Simulation summary

DFT (PBEsol) gives orthorhombic barium magnesium oxide Ba2MgO3 [Immm, orthorhombic] (remark: without LO-TO splitting) an ω_max(Γ) of 415 cm-1.

DFT-LDA predicts that TaMnIrAl [F-43m] (remark: without LO-TO splitting) has an ω_max(Γ) of 319 cm-1.

vdW-DF-cx gives BiSeBr [P63mc] (remark: without LO-TO splitting) an ω_max(Γ) of 192 cm-1. Experiment gives BiSeBr (Pnma) a highest zone-centre phonon of 180 cm⁻¹ (film, Raman).

PBEsol+D3 gives cubic RbMgCl3 (rubidium magnesium chloride) [Pm-3m, cubic] (-1% (110) biaxial strain) (remark: without LO-TO splitting) an ω_max(Γ) of 315 cm-1.

DFT (PBEsol) gives monoclinic intermetallic Hg2Ag3 [C2/m, monoclinic] (remark: without LO-TO splitting) an ω_max(Γ) of 130 cm-1.

MACE-MPA-0+D3(BJ) (machine-learned potential) gives MgSnO3 [P21/m] (+3% biaxial strain in the (001) plane, other dimensions held) (remark: without LO-TO splitting) an ω_max(Γ) of 663 cm-1.

DFT (PBEsol) predicts that hexagonal SiSn [P-6m2, hexagonal] (-2% (0001) biaxial strain) (remark: without LO-TO splitting) has an ω_max(Γ) of 439 cm-1.

HSE06 hybrid DFT gives tetragonal K2Li2SeTe [P4mm, tetragonal] (+2.4% [110] uniaxial strain) (remark: without LO-TO splitting) an ω_max(Γ) of 344 cm-1.